DFT results

Formula, Symmetry, System, Functional, Remark, Result, measured
FeNiP4, P2/m, "(110) surface, 5.0 Å slab", PBEsol, doubtful, work function 4.68 eV, -
HfZr2Ti2N5, C2/m, -, LDA, doubtful: it includes the strain energy of another functional's geometry, formation energy -2.14 eV per atom, -
δ3-MoN, -, "neutral nitrogen vacancy (VN) (site 2 of 2), 32 atoms per supercell", PBEsol, -, mean outward shift of the defect site's first shell of neighbours 0.030 Å; largest shift of a host atom 0.101 Å, -
Hf3SSe4Te, P3m1, -, r²SCAN, -, density of states within about 0.4 eV of the Fermi level 0.114 states/eV per atom, -
In3Ga3Al4Sb10, Pm, -, PET-OMAD-S (machine-learned potential), -, bulk modulus 47 GPa, -
3C-SiC, -, "phosphorus replacing carbon (PC), 1-in-16 replacement", PBEsol+D3, doubtful, net spin moment of the cell 0.098 μB; largest spin moment on one atom 0.002 μB, -
TiNbO4, I-4m2, "(100) surface, 3.9 Å slab", PET-OMat-S (machine-learned potential), -, surface energy 0.52 J/m², -
Hf3S4Se2, P3m1, "neutral Se-on-S antisite (site 3 of 4), 36-atom cell", optB88-vdW, -, theoretical widest gap near the Fermi level 0.417 eV; theoretical gap between filled and empty levels 0.417 eV, -
CaPb3I8, P-3m1, "sheet, 2-layer-thick film", LDA, -, electron affinity 3.96 eV, -
ordered Ge0.25Si0.75O2, C2, -, MACE-MPA-0 (machine-learned potential), -, volume 15.7 Å³ per atom, -
HfNb2Zr3C3N3, P31m, -, SevenNet-l3i5 (machine-learned potential), -, formation energy -1.13 eV per atom, -
LaIr3B2, P6/mmm, "barium replacing lanthanum (BaLa), 25% Ba substitution", vdW-DF, -, density of states within about 0.4 eV of the Fermi level 0.322 states/eV per atom, -
zinc-blende CdTe, -, "(110) surface, 11.7 Å slab", r²SCAN, -, ionization energy 5.54 eV, ionisation energy 5.8 eV ((110) face)
MoW2O9, Cmmm, -, PBE+U, doubtful, hole mass (harmonic mean over directions) 1.933 m_e, -
Sn2Pt2S2SbSe5, P3m1, middle one of the dopant pairs, optB86b-vdW, doubtful: it includes the strain energy of another functional's geometry, interaction energy of the pair (negative for attraction) 0.905 eV, -
ordered Cd0.25Zn0.75O, Cm, "(010) surface, 5.0 Å slab", SevenNet-0 (machine-learned potential), -, surface energy 0.75 J/m², -
NiFe, -, "(001) film, film thickness ~9 Å, {110}-oriented with respect to the parent cubic axes", r²SCAN, -, work function 4.12 eV, -
CaMgF4, Cmmm, "(010) surface, 14.3 Å slab", PBEsol, -, theoretical smallest direct gap 5.771 eV, -
HfWO5, Pm, "N substituting for O (site 5 of 5), 1 in 20", r²SCAN, -, lattice constant a 3.856 Å; lattice constant b 3.793 Å; lattice constant c 6.618 Å; mean distance from the doped site to its nearest neighbour 1.770 Å; change in volume per atom 0.875 %, -
Mn3Sn, P6_3/mmc, "(0001) surface, 6.5 Å slab", PBE, doubtful, density of states within about 0.2 eV of the Fermi level 1.141 states/eV per atom, -
ordered K1.5Na0.5Ga3, I4mm, -, PET-MAD-S 1.6 (machine-learned potential), doubtful: the cell and its end members may not have kept one structure, energy of mixing from K2Ga3 and Na2Ga3 in the I4/mmm structure 14.05 meV/atom, -
AlGaS3, R3c, -, PBEsol, -, elastic constant C33 171.8 GPa; elastic constant C44 38.86 GPa; highest zone-centre vibration of the computed cell 394.6 cm⁻¹; Poisson's ratio (Hill average) 0.303; longitudinal speed of sound in a polycrystal 6.688 km/s; transverse speed of sound in a polycrystal 3.554 km/s, -
FeB-type HfSi, -, -, PBE, -, lattice constant a 6.900 Å; lattice constant b 3.794 Å; lattice constant c 5.247 Å; density 9.990 g/cm³; mean distance to the nearest neighbour 2.592 Å; shortest distance between two atoms 2.474 Å, "a = 6.889, b = 3.772, c = 5.223 Å (diffraction, on the paper's own axes), density 10.28 g/cm³ (X-ray)"
In3Ga3AsP2Sb3, Pm, -, PBEsol, -, density 5.337 g/cm³; mean distance to the nearest neighbour 2.506 Å; lattice constant a 7.390 Å; lattice constant b 4.259 Å; lattice constant c 10.44 Å; β of the conventional cell 90.04 °, -
Zr2Si, I4/mcm, "(101) surface, 8.2 Å slab", PBEsol, -, density of states within about 0.2 eV of the Fermi level 0.885 states/eV per atom, -
BeZn2S2Te, Imm2, "neutral tellurium vacancy (VTe), 30 atoms per supercell", PBE, -, mean outward shift of the defect site's first shell of neighbours -0.130 Å; largest shift of a host atom 0.738 Å, -
Sr2ScVO6, I4/m, "neutral oxygen vacancy (Vac_O) (6-fold site), 30 atoms per supercell", PBE, -, net spin moment of the cell 2 μB; largest spin moment on one atom 0.654 μB, -
ordered Mg0.5Hg0.5I2, P2_1/m, -, PBE+D3(BJ), without LO-TO splitting, highest zone-center phonon 296 cm⁻¹, -
ScAlSe3, P3m1, "Sn substituting for Al, 1 in 7", PET-OMat-S+D3(BJ) (machine-learned potential), -, substitution energy 1.70 eV, -
wurtzite BN, -, "(11-20) surface, 6.4 Å slab", PBE, -, electron affinity 2.86 eV, "BN (cubic, F-43m): electron affinity -0.3 eV"
B2 NiMn, Pm-3m, "(110) surface, 12.2 Å slab", PBEsol, -, theoretical band gap 0.00 eV, "bulk NiMn (L1_0, P4/mmm): band gap 0 eV (a metal, no gap)"
AuBiTe4, P2/m, "(100) surface, 5.9 Å slab", PBEsol, -, mean distance to the nearest neighbour 2.826 Å; distance between the film's outermost nuclei 3.450 Å; shortest distance between two atoms 2.763 Å, -